## As3 Sb1 Se3 Te3 (Cm)
DFT (PBEsol) results
atomic volume: 26 Å3/atom

## Pb1 Ti3 (P63/mmc), +2.4% biaxial strain in the (0001) plane
DFT (PBEsol) results
atomic volume: 18 Å3/atom

## Ca2 F8 Pb1 Sn1 (P4mm)
PET-MAD-S 1.6+D3(BJ) (machine-learned potential) results
atomic volume: 15 Å3/atom

## Cl1 Cu2 I1 (R-3m)
PET-OMat-S (machine-learned potential) results
atomic volume: 20 Å3/atom

## Al4 P1 Sb3 (P-43m)
PBE+D3 results
atomic volume: 27 Å3/atom

## Al2 Ir1 Li1 (Fm-3m)
PET-OMat-S (machine-learned potential) results
atomic volume: 14 Å3/atom
measured: volume 13.54 Å³/atom (diffraction)

## Co1 Fe7 Ni5 Pd1 (P4mm), -0.5% biaxial strain in the (001) plane
MACE-MPA-0 (machine-learned potential) results
atomic volume: 12 Å3/atom

## PrMn4In8 (I4/mmm)
DFT (PBE) results
atomic volume: 21 Å3/atom

## Pb3 Si3 Sn2 (Pm), at 3 GPa
DFT-LDA results
atomic volume: 28 Å3/atom

## Ge1 Hf2 O8 Ti1 (P2)
DFT (PBEsol) results
atomic volume: 12 Å3/atom

## CrFeCo4Ge2 (R-3m), -1% biaxial strain in the (0001) plane
DFT (PBEsol) results
atomic volume: 11 Å3/atom

## Ga2 Li1 Pd1 (P4/mmm), P4/mmm order with 33% unlike pairs
DFT (r2SCAN) results
atomic volume: 14 Å3/atom
measured: Ga2 Li1 Pd1 (Fm-3m): volume 13.87 Å³/atom (diffraction)

## Co2 Ni1 Pd1 (R-3m)
DFT (PBEsol) results
atomic volume: 12 Å3/atom

## cuprous chromite (C2/m), +2.4% uniaxial strain along [001]
DFT (PBEsol) results
atomic volume: 11 Å3/atom
measured: unstrained CuCrO2 (R-3m): volume 10.91 Å³/atom (diffraction)

## Al3 N8 Sc5 (Pm), -2.4% biaxial strain in the (001) plane
DFT (PBE) results
atomic volume: 10 Å3/atom

## K1 Nb2 O6 Sc1 (I-42m)
MACE-MPA-0 (machine-learned potential) results
atomic volume: 13 Å3/atom